{"compound": "Li3WO4(OH)", "space_group": "P-1", "method": "the RPA on the volume (on r2SCAN's orbitals)", "V_RPA [Å³ per atom]": 9.30}
{"compound": "Ca4HfSi4O14·5H2O", "space_group": "P1", "method": "the RPA on the volume (on r2SCAN's orbitals)", "V_RPA [Å³ per atom]": 10.37}
{"compound": "Mg2Ga2S5", "space_group": "P-3m1", "method": "the RPA on the volume (on r2SCAN's orbitals)", "V_RPA [Å³ per atom]": 19.93}
{"compound": "aluminium phosphate", "space_group": "P-4n2", "method": "the RPA on the volume (on r2SCAN's orbitals)", "V_RPA [Å³ per atom]": 16.37, "experiment": "AlPO4 (P3221): volume = 12.88 Å³/atom (298 K, diffraction)"}
{"compound": "YCu4Au", "space_group": "F-43m", "method": "the RPA on the volume (on r2SCAN's orbitals)", "V_RPA [Å³ per atom]": 14.81}
{"compound": "Zn2SnGeP4", "space_group": "I-4", "method": "the RPA on the volume (on r2SCAN's orbitals)", "V_RPA [Å³ per atom]": 21.22}
{"compound": "Ta2NiH3", "space_group": "Pna2_1", "method": "the RPA on the volume (on r2SCAN's orbitals)", "V_RPA [Å³ per atom]": 8.78}
{"compound": "NaV3O6", "space_group": "P-6", "method": "the RPA on the volume (on r2SCAN's orbitals)", "V_RPA [Å³ per atom]": 10.33}